Computed values

## La2MnZnN [P4/mmm]
PBEsol+SOC results
net spin moment: 0.00 Bohr magnetons per atom

## SrRu2GeAs [I4mm], +1% biaxial strain in the (001) plane
DFT-PBEsol results
D(E) averaged from about 0.2 eV below to about 0.2 eV above EF: 0.488 states/eV per atom
elastic strain energy: 2.682 meV per atom
⟨σ∥⟩ (tension positive): 2.304 GPa

## Rb2AuCuSe2 [C2/m]
SevenNet-0 (machine-learned potential) results
bulk modulus B0: 16 GPa

## Na2AgCl3 [Immm]
RPA@r²SCAN results
ΔHf: -1.63 eV/atom

## Al3PSb2 [Imm2]
DFT-r2SCAN results
density: 3.763 g/cc
nearest-neighbor distance averaged over all atoms: 2.480 angstrom
cell parameter a: 4.203 angstrom
unit cell dimension b: 12.60 angstrom
lattice parameter c: 5.924 angstrom
Al-site bond length averaged over the 4 nearest neighbours: 2.575 angstrom

## SnGe5 [Imm2], +4.5% (010) biaxial strain
DFT-r2SCAN results
minimum optical phonon frequency ω_min at the Γ point (imaginary modes negative): 68.44 cm⁻¹

## Sn2PtS6 [C2/m]
rev-vdW-DF2 results
minimum optical phonon frequency ω_min at the Γ point (imaginary modes negative): 64.53 cm⁻¹

## scrutinyite-type stannic oxide
DFT-r2SCAN results
cell parameter a: 4.732 angstrom
unit cell dimension b: 5.744 angstrom
lattice parameter c: 5.238 angstrom
density: 7.031 g/cc
nearest-neighbor distance averaged over all atoms: 2.035 angstrom
minimum first-shell distance around Sn: 2.035 angstrom
measured: a = 4.714, b = 5.727, c = 5.214 Å (powder, X-ray diffraction, on the paper's own axes); SnO2 (tetragonal, hexagonal or orthorhombic): density = 6.95 g/cm³